Computed values

At the r2SCAN+SOC level, the (0001) surface of Li2AuP [P63/mmc] (15.6 Å film) shows a D(E) averaged from about 0.2 eV below to about 0.2 eV above E_F of 0.074 states/eV per atom.
According to DFT (r2SCAN), the (010) surface of TiSi [Cmmm] (8.3 Å film) has a D(E) averaged from about 0.2 eV below to about 0.2 eV above E_F of 0.751 states/eV per atom.
At the DFT (PBE) level, a thin film exposing the (010) face of ScBaGeSi (about 8 Å thick (on the ordered crystal's own axes), with Pb for the outermost Ge) shows a D(E) averaged from about 0.2 eV below to about 0.2 eV above E_F of 0.778 states/eV per atom.
According to WC, AgW2 [Fmmm] has a D(E) averaged from about 0.2 eV below to about 0.2 eV above E_F of 0.708 states/eV per atom and an average Fermi velocity of 5.063 10⁵ m/s.
According to vdW-DF, the (001) surface of rock-salt ZrN [Fm-3m] (9.2 Å film) has a D(E) averaged from about 0.2 eV below to about 0.2 eV above E_F of 0.428 states/eV per atom.
According to DFT (PBEsol), a (001)-oriented surface of lautite (CuAsS) [Pnma] (8.0 Å film) has a D(E) averaged from about 0.2 eV below to about 0.2 eV above E_F of 0.529 states/eV per atom.
At the DFT (PBE) level, the WHfO4 (100) surface [I-4m2] (6.0 Å film) shows a D(E) averaged from about 0.2 eV below to about 0.2 eV above E_F of 0.426 states/eV per atom.
According to vdW-DF-C09, the Ga2Zr (010) surface [Cmmm] (19.5 Å film) has a D(E) averaged from about 0.2 eV below to about 0.2 eV above E_F of 0.367 states/eV per atom.
According to DFT (LDA), γ-TiCu [P4/nmm] has a D(E) averaged from about 0.2 eV below to about 0.2 eV above E_F of 0.578 states/eV per atom and an average Fermi velocity of 4.149 10⁵ m/s.
According to DFT (r2SCAN), SnZrSe4 [P2/m] has a D(E) averaged from about 0.2 eV below to about 0.2 eV above E_F of 0.168 states/eV per atom.
According to DFT (PBEsol), ZrMoN2 [P-6m2] has a D(E) averaged from about 0.2 eV below to about 0.2 eV above E_F of 0.256 states/eV per atom, an average Fermi velocity of 2.565 10⁵ m/s, a polycrystalline shear modulus in the Voigt-Reuss-Hill approximation of 179.2 GPa, a VRH Young's modulus of 448.5 GPa, an elastic modulus C11 of 518.7 GPa and an elastic modulus C12 of 174.9 GPa.
According to DFT (PBE), the VTiO4 (010) surface [Cmmm] (9.9 Å film) has a D(E) averaged from about 0.2 eV below to about 0.2 eV above E_F of 0.346 states/eV per atom, a spin polarisation of the electronic states near the Fermi level of 99.92 % and a maximum spin magnetic moment on a single atom of 1.370 Bohr magnetons.
According to DFT (PBEsol), the rutile-type RhO2 (001) surface (4.7 Å film) has a D(E) averaged from about 0.2 eV below to about 0.2 eV above E_F of 1.072 states/eV per atom.
According to r2SCAN+rVV10, the MoTiC (11-20) surface [P3m1] (4.5 Å film) has a D(E) averaged from about 0.2 eV below to about 0.2 eV above E_F of 0.720 states/eV per atom.
At the DFT (PBEsol) level, the (110) surface of Fe3MnPtNi [P4mm] (7.2 Å film) (remark: doubtful) shows a D(E) averaged from about 0.2 eV below to about 0.2 eV above E_F of 1.311 states/eV per atom, a spin polarisation of the electronic states near the Fermi level of -25.68 % and a maximum spin magnetic moment on a single atom of 3.000 Bohr magnetons.
According to DFT (r2SCAN), the full-Heusler GaZrCo2 (110) surface (6.3 Å film) has a D(E) averaged from about 0.2 eV below to about 0.2 eV above E_F of 0.582 states/eV per atom, a spin polarisation of the electronic states near the Fermi level of -12.11 % and a maximum spin magnetic moment on a single atom of 1.080 Bohr magnetons.
At the vdW-DF2 level, the (100) surface of AgCuIn4 [I422] (6.9 Å film) shows a D(E) averaged from about 0.2 eV below to about 0.2 eV above E_F of 0.429 states/eV per atom.
At the r2SCAN+rVV10 level, CuAl2 [C2/m] shows a D(E) averaged from about 0.2 eV below to about 0.2 eV above E_F of 0.274 states/eV per atom.
According to DFT (LDA), the tetragonal WSi2 (001) surface [I4/mmm] (7.8 Å film) has a D(E) averaged from about 0.2 eV below to about 0.2 eV above E_F of 0.618 states/eV per atom.
According to DFT (PBE), the Zr2CO (110) surface [P4/mmm] (9.2 Å film) has a D(E) averaged from about 0.2 eV below to about 0.2 eV above E_F of 0.404 states/eV per atom.
According to PBE+D3(BJ), TaHfSe4 [P2/m] has a D(E) averaged from about 0.2 eV below to about 0.2 eV above E_F of 0.351 states/eV per atom.
At the DFT (PBEsol) level, a thin film exposing the (11-20) face of ZrB2 (about 8 Å thick, with Hf for the outermost Zr) shows a D(E) averaged from about 0.2 eV below to about 0.2 eV above E_F of 0.449 states/eV per atom.
According to PBE+D3(BJ), a sheet of HfSbCl [P3m1] (3 layers) has a D(E) averaged from about 0.2 eV below to about 0.2 eV above E_F of 0.547 states/eV per atom.
At the DFT (r2SCAN) level, the Al3NiRu (110) surface [I4mm] (8.7 Å film) shows a D(E) averaged from about 0.2 eV below to about 0.2 eV above E_F of 0.421 states/eV per atom.
According to DFT (r2SCAN), Fe2B [I4/mcm] has a D(E) averaged from about 0.2 eV below to about 0.2 eV above E_F of 0.484 states/eV per atom, a spin polarisation of the electronic states near the Fermi level of -36.14 % and a maximum spin magnetic moment on a single atom of 2.325 Bohr magnetons. As measured, it has an ordered moment of 1.9 μB (tetragonal CuAl2-type, for Fe).
At the DFT (LDA) level, the V3B2 (100) surface [P4/mbm] (8.5 Å film) shows a D(E) averaged from about 0.2 eV below to about 0.2 eV above E_F of 0.706 states/eV per atom.
At the DFT (PBEsol) level, the (10-10) surface of TiAl [P-3m1] (5.1 Å film) shows a D(E) averaged from about 0.2 eV below to about 0.2 eV above E_F of 1.277 states/eV per atom.
At the DFT (PBE) level, the (11-20) surface of TiIn [P-6m2] (9.3 Å film) shows a D(E) averaged from about 0.2 eV below to about 0.2 eV above E_F of 1.230 states/eV per atom, a spin polarisation of the electronic states near the Fermi level of 10.77 % and a maximum spin magnetic moment on a single atom of 0.521 Bohr magnetons.
At the DFT (PBE) level, CoNiSi4 [R-3m] shows a D(E) averaged from about 0.2 eV below to about 0.2 eV above E_F of 0.188 states/eV per atom.
According to DFT (PBE), the FeMn2Ge (100) surface [Ama2] (8.3 Å film) has a D(E) averaged from about 0.2 eV below to about 0.2 eV above E_F of 0.996 states/eV per atom, a spin polarisation of the electronic states near the Fermi level of -6.00 % and a maximum spin magnetic moment on a single atom of 2.622 Bohr magnetons.
At the DFT (PBEsol) level, the (10-11) surface of hcp Rh [P63/mmc] (10.3 Å film) shows a D(E) averaged from about 0.2 eV below to about 0.2 eV above E_F of 1.705 states/eV per atom.
At the DFT (PBEsol) level, the AlMn (110) surface [P4/mmm] (11.6 Å film) shows a D(E) averaged from about 0.2 eV below to about 0.2 eV above E_F of 0.684 states/eV per atom, a spin polarisation of the electronic states near the Fermi level of -10.15 % and a maximum spin magnetic moment on a single atom of 2.687 Bohr magnetons.